Ba7Ir6O19 (C2/m): theory against experiment

### Volume
| source | value | notes |
|---|---|---|
| experiment | 14.58 Å³/atom | diffraction |
| r²SCAN | 14.51 Å³/atom | calculated |